Simulation summary

| formula | symmetry | system | experimental value | method | remark | result |
|---|---|---|---|---|---|---|
| 4H-SiC | No. 186 | - | SiC (R3m): volume 10.33 Å³/atom (diffraction) | CHGNet 0.3.0 (machine-learned potential) | - | volume 10.5 Å³/atom |
| NaLiAg2In4S8 | C2 | - | - | r²SCAN | - | electron effective mass 0.22 m_e |
| CrS2 | Pnnm | - | - | PBEsol | - | volume 13.7 Å³/atom |
| Sc2InP3 | P-6m2 | - | - | PBEsol | - | formation energy -0.87 eV/atom |
| MgCu7O8 | No. 6 | - | - | MACE-MPA-0 (machine-learned potential) | - | volume 11.7 Å³/atom |
| MoWS4 | P-6m2 | - | - | r2SCAN+D3(BJ) | - | volume 17.9 Å³/atom |
| PdNiSi4 | R-3m | - | - | PET-OMat-S (machine-learned potential) | without LO-TO splitting | highest zone-center phonon 336 cm-1 |
| MnNiSbI | No. 156 | - | - | PBEsol | - | formation energy 0.04 eV/atom |
| TiV2NbO8 | No. 12 | (010) in-plane biaxial strain of +0.5% | - | PBE | - | lattice constant a 9.389 Å; lattice constant b 5.901 Å; lattice constant c 4.696 Å; density 4.732 g/cm³; mean distance to the nearest neighbour 1.961 Å; shortest distance from V to its first shell of neighbours 1.954 Å |
| FeTaS4 | No. 187 | P = 0.5 GPa | - | PBEsol | - | magnetic moment 0.25 μB/atom |
| cubic CsSnBr3 | No. 221 | - | - | r²SCAN | - | volume 39.9 Å³/atom |
| zinc-blende GaAs | F-43m | - | volume 22.59 Å³/atom (diffraction) | RPBE | - | volume 25.2 Å³/atom |